SnGe3SeTe3 [Cm, #8] by DFT (PBE) → energy of formation -0.16 eV per atom
titanium digermanide (TiGe2) [I4/mmm, #139] by DFT (PBE) → density 6.508 g/cm³, mean distance to the nearest neighbour 2.768 Å, lattice constant a 3.373 Å, lattice constant c 8.664 Å, shortest distance from Ti to another atom 2.768 Å [expt.: TiGe2 (TiSi2 type, Fddd): density 6.69 g/cm³ (X-ray)]
disodium disulfide (NaS) [Pm-3m, #221] by PBE+D3(BJ) → density of states within about 0.2 eV of the Fermi level 0.936 states/eV per atom, mean Fermi velocity 4.788 10⁵ m/s
HfZrBi2ICl, sheet by optB88-vdW → calculated band gap 0.00 eV
Mg2Zn2S3Se [Amm2] by DFT (PBE) → volume 22.5 Å³ per atom
tin silicide (Sn3Si5) [Cmm2, #35], +2% strain along [100], no Poisson relaxation by GFN1-xTB (tight binding) → energy relative to the unstrained cell 4.773 meV/atom, uniaxial stress, positive in tension 3.105 GPa
intermetallic AgNiAu2 [Pmm2, #25], pressure: 16 GPa by MACE-MPA-0 (machine-learned potential) → volume 14.9 Å³ per atom
calcite-type scandium orthoborate by DFT (PBE) → calculated smallest direct gap 4.166 eV
Rb2PbO3 [Cmcm], +0.8% uniaxial strain along [100] by PBE+D3 → volume 21.2 Å³ per atom [expt.: unstrained Rb2PbO3 (Cmc21): volume 20.34 Å³/atom (diffraction)]
nickel (Ni) [Fm-3m, #225] by MACE-MPA-0 (machine-learned potential) → bulk modulus 216 GPa [expt.: bulk modulus 180 GPa (fcc, approximate value)]
Al2PSb [R3m, #160], biaxial ε∥ = +1%, (0001) plane by hybrid DFT (HSE06) → calculated band gap 1.03 eV
TaSi2C3 [P3m1] by MS2 (remark: doubtful: it includes the strain energy of another functional's geometry) → energy of formation 0.62 eV per atom
ReO3-type tungstia, ε_[110] = -1%, uniaxial by DFT (PBEsol) → volume 13.7 Å³ per atom [expt.: unstrained WO3 (P21/c): volume 13.22 Å³/atom (diffraction)]
scandium orthotantalate (ScTaO4) [P21, #4] by mBJ (remark: doubtful) → mean electron mass 2.51 electron masses
zirconium bismuth phosphide (Zr4Bi5P3) [Pm, #6] by DFT (PBE) (remark: doubtful: it includes the strain energy of another functional's geometry) → energy of formation -0.47 eV per atom
matlockite (PbFCl), biaxial ε∥ = -1.5%, (001) plane by CHGNet 0.3.0 (machine-learned potential) → lowest optical phonon at the zone centre (negative if imaginary) 46.21 cm⁻¹
gallium aluminum nitride (GaAl2N3) [P3m1, #156], biaxial ε∥ = -3%, (0001) plane by PBE0@PBE → calculated smallest direct gap 4.814 eV [expt.: GaAl2N3 (alloy, P63mc): band gap 4.87 eV (film, optical transmittance and reflectance)]
LiCdPtSn [F-43m] by DFT (r2SCAN) → elastic constant C44 56.14 GPa, Poisson's ratio (Hill average) 0.363
Ruddlesden–Popper dipotassium nickel tetrafluoride by AM05 → largest spin moment on one atom 1.681 μB [expt.: ordered moment 2 μB (K2NiF4 type, for Ni)]
LaYAl2O6 [P4/mmm] by MACE-MPA-0 (machine-learned potential) (remark: without LO-TO splitting) → top optical phonon 739 cm⁻¹
monoclinic zirconium(IV) oxide, biaxial ε∥ = -2%, (001) plane by rigid-ion Morse (force field) → volume 11.7 Å³ per atom [expt.: unstrained ZrO2 (P21/c): volume 11.70 Å³/atom (diffraction)]
manganese iron boride (MnFeB8) [P2/m, #10] by DFT (PBEsol) → mean distance from the Mn site to its 12 nearest neighbours 2.135 Å
MoWO5 [I4mm] by MACE-MPA-0 (machine-learned potential) (remark: without LO-TO splitting) → top optical phonon 908 cm⁻¹
potassium tetrafluoropalladate(II) (K2PdF4) [I4/mmm, #139] by MACE-MPA-0 (machine-learned potential) → bulk modulus 40 GPa